When BaMnO3 (P63/mmc) is measured, the ordered moment is 1.31 μB (for Mn, 1.7 K, neutron powder diffraction).
Task: estimate the rev-vdW-DF2+U result for 2H-BaMnO3 [P6_3/mmc] (remark: not the ground state).
Answer: highest spin magnetic moment among all atomic sites 2.995 Bohr magnetons

Task: estimate the rSCAN result for ZrMoSeTe3 [P3m1].
Answer: density of states N(E) averaged over approximately EF ± 0.2 eV 0.227 states/eV per atom

Task: estimate the HSE03 result for PtSSe [P-6m2] (on the lattice of MoSSe).
Answer: theoretical bandgap energy 0.00 eV

Experimentally, Ge0.9Sn0.1 (alloy, Fd-3m) has a smallest direct gap of 0.53 eV (film, 59 nm, 82 K, photovoltage spectroscopy).
Task: estimate the PBEsol result for SnGe9 [Imm2] (+0.8% uniaxial strain along [001]).
Answer: theoretical bandgap energy 0.00 eV

Task: estimate the WC result for HFeO2 [Cmcm] (remark: not the ground state).
Answer: magnetic moment per atom 0.99 μ_B/atom

Task: estimate the HSE06@PBE result for BaGeO3 [P63/mmc].
Answer: theoretical direct gap Eg,dir 5.506 eV

Task: estimate the r²SCAN result for AlTaCo6 [P4/mmm] (remark: doubtful: it includes the strain energy of another functional's geometry).
Answer: formation enthalpy -0.09 eV atom⁻¹

Task: estimate the LDA result for Si5C4Ge [Cm] (+6.75% shear strain between [100] and [010]).
Answer: density of states N(E) averaged over approximately EF ± 0.2 eV 0.102 states/eV per atom, E_strain 15.04 meV per atom and shear component of the stress tensor 6.249 GPa

Task: estimate the PBE+D3 result for In2GaAl2Sb5 [R3m] (+0.5% uniaxial strain along [1-100]).
Answer: theoretical bandgap energy 0.00 eV

Task: estimate the SevenNet-0 (machine-learned potential) result for GeTi2O6 [C222].
Answer: volume per atom 19.2 Å3/atom

Q: What does PBE give for Mn2SnMoO7 [Cm]?
A: The highest spin magnetic moment among all atomic sites is 4.577 Bohr magnetons.

Q: What does PET-OMAD-S (machine-learned potential) give for Lu2In3Zn3 [Pmm2] (remark: without LO-TO splitting)?
A: The highest-frequency Γ mode without LO–TO splitting is 160 cm-1.

Task: estimate the PBE result for CrMnP [P4/nmm].
Answer: density of states N(E) averaged over approximately EF ± 0.2 eV 0.994 states/eV per atom, spin polarisation in the vicinity of the Fermi level 17.12 % and highest spin magnetic moment among all atomic sites 1.159 Bohr magnetons

Task: estimate the PET-MAD-S 1.6 (machine-learned potential) result for Pb4As [I4/mmm].
Answer: formation enthalpy 0.06 eV atom⁻¹

Q: What does PET-OMat-S (machine-learned potential) give for Ta5VC6 [P-3m1] (+1.5% uniaxial strain along [11-20])?
A: The volume per atom is 11.0 Å3/atom.

Q: What does PBE give for ordered LiTa0.5Nb0.5O3 [R3] (+3% biaxial strain in the (0001) plane)?
A: The strain perpendicular to the (0001) plane is -1.510 %.